Calculated properties

Formula  Symmetry  Case  Functional  Calculated E$_g$^dir [eV]  experimental value
(010)-oriented SnSiO$_4$ surface  P2$_1$/c  9.1 Å film  PBEsol  1.957  -
CdI2-type MgBr$_2$  -  2D form, 1 layer  HSE06@PBE  6.029  bulk MgBr2 (P-3m1): band gap 8.2 eV
(11-20)-oriented NaSnP surface  P6$_3$mc  5.8 Å film  HSE06@PBE  1.602  -
(10-10)-oriented Ga$_5$AlN$_6$ surface  P31m  4.8 Å film  PBE  1.288  -
(110)-oriented β-HgS surface  F-43m  18.7 Å film  HSE06  0.984  HgS (F-43m): optical gap 0.54 eV (film, absorption edge from transmission and reflection)
(11-20)-oriented Al$_2$NP surface  R3m  6.9 Å film  PBEsol  1.313  -
rhombohedral Sb$_2$Se$_3$  R-3m  2D form, 1 layer  LDA  0.899  bulk Sb2Se3 (phase not stated): smallest direct gap 1.17 eV (polycrystal, stoichiometric)
(010)-oriented CdZn$_3$O$_4$ surface  Cm  6.6 Å film  PBE0@PBE  3.440  CdZn3O4 (alloy, P63mc): band gap 2.46 eV (film, near-band-edge luminescence)
YScInN3  I4mm  (110) surface, 9.4 Å film  HSE06  1.801  -
Ga$_3$P$_2$As  I-4m2  -  HSE06@PBE  2.184  -
(110)-oriented CsRbPtCl$_6$ surface  F-43m  14.7 Å film  HSE06@PBE  3.311  -
CdPbSSe  R3m  (11-20) surface, 8.2 Å film  HSE06@PBE  2.332  -